## monoclinic FeSbOF6 (No. 9)
r²SCAN+U results
volume per atom: 15.0 Å^3/atom

## La2BiO3Br3 (C2/m)
r²SCAN results
volume per atom: 22.4 Å^3/atom

## trigonal NaFePdF6 (No. 149)
r²SCAN+U results
volume per atom: 13.5 Å^3/atom

## rhombohedral TlSbSe2 (No. 166)
r²SCAN results
volume per atom: 28.8 Å^3/atom
expt.: TlSbSe2 (Cmmm): volume = 28.21 Å³/atom (diffraction)

## tetragonal CuZn2AlTe4 (No. 121)
r²SCAN results
volume per atom: 28.0 Å^3/atom

## monoclinic KPtO2 (No. 10)
r²SCAN results
volume per atom: 14.3 Å^3/atom

## tetragonal UO2(OH) (No. 87)
r²SCAN+U results
volume per atom: 14.8 Å^3/atom

## Heusler MgNi2Sn
GGA-PBE results
volume per atom: 14.8 Å^3/atom
expt.: volume = 14.17 Å³/atom (diffraction)

## monoclinic OsBe3B (No. 8)
GGA-PBE results
volume per atom: 9.2 Å^3/atom

## monoclinic AgFeCl5 (No. 12)
r²SCAN+rVV10 results
volume per atom: 29.3 Å^3/atom

## tetragonal LiRu3Si2 (No. 139)
GGA-PBEsol results
volume per atom: 12.0 Å^3/atom

## cubic YPO4 (No. 216)
r²SCAN results
volume per atom: 24.9 Å^3/atom
expt.: YPO4 (I41/amd): volume = 11.94 Å³/atom (diffraction)